DFT results

calcium gallium germanide (Ca2Ga7Ge) (space group P-4m2), neutral Ga self-interstitial, 30-atom supercell, referenced to the pure elements / HSE (remark: doubtful: it includes the strain energy of another functional's geometry) / defect formation energy 2.36 eV
La3GaO (space group C2/m), neutral La vacancy (15-fold site), 30-atom cell, from the pure elements / AM05 (remark: doubtful: it includes the strain energy of another functional's geometry) / defect formation energy 2.41 eV
chromium tin sulfide (Cr4SnS8) (space group F-43m) / TM / net magnetic moment μ 0.35 Bohr magnetons per atom
Sc2CoRh3Sn2 (space group Fmmm) / GGA-PBEsol / longitudinal sound velocity vl (polycrystalline) 5.213 km s⁻¹ / polycrystalline shear wave velocity 2.587 km s⁻¹ / Debye characteristic temperature from elastic data 344.5 K
strontium silver zirconium sulfide (Sr2Ag2ZrS5) (space group C2/m) / PET-MAD-S 1.6 (machine-learned potential) (remark: without LO-TO splitting) / highest optical phonon frequency at Γ 333 1/cm
gallium tin telluride (GaSnTe) (space group R-3m) / vdW-DF-cx / computed band gap Eg 0.00 eV
W-Pd-Cu compound WPd5Cu4 (space group P4/mmm), (110)-oriented surface, film 5.9 angstroms in thickness / optB88-vdW / workfunction 5.09 eV
ilmenite-type calcium metastannate, (11-20)-oriented surface, film 8.3 angstroms in thickness / HSE / computed band gap Eg 3.78 eV [experiment: bulk CaSnO3 (R-3): band gap 4.4 eV (powder, optical absorption)]
YPdAu4 (space group R3m), In substituting for Au (6-fold site), 1 in 16 / r²SCAN / average DOS within approximately ±0.4 eV of the Fermi level 0.411 states/eV per atom
rhodium silver telluride (RhAgTe4) (space group P2/m) / GGA-PBEsol / average DOS within approximately ±0.4 eV of the Fermi level 0.412 states/eV per atom
Ru5Pt (space group P-62m), Cu substituting for Ru (next to 3 Pt and 9 Ru), 1 in 30 / GGA-PBEsol / ΔE_sub 0.97 eV
Mg-Pt-Ga compound MgPt2Ga (space group I4/mmm), neutral vacancy on the Ga sublattice, 32-atom supercell, referenced to the pure elements / rMS-RPBEl (remark: doubtful: it includes the strain energy of another functional's geometry) / defect formation energy 1.50 eV
NiSrTeO6 (space group P312) / GGA-PBEsol (remark: doubtful) / mean clamped-ion dielectric constant 5.561 / zero-frequency electronic refractive index (directional average) 2.358
Sc-Ru-Sn compound ScRu3Sn2 (space group P-3m1), neutral vacancy on the Ru sublattice (next to 6 Ru, 1 Sc and 7 Sn), 36-atom supercell, referenced to the pure elements / PET-MAD-S 1.6 (machine-learned potential) / defect formation energy 0.73 eV
barium platinum arsenide (Ba6PtAs2) (space group C2/m), (010)-oriented surface, film 4.6 angstroms in thickness / rMS-RPBEl (remark: doubtful: it includes the strain energy of another functional's geometry) / surface energy σ 0.37 J/m2
potassium barium tantalum oxide (K2BaTa3O9) (space group P-3m1) / LAK / average DOS within approximately ±0.4 eV of the Fermi level 0.152 states/eV per atom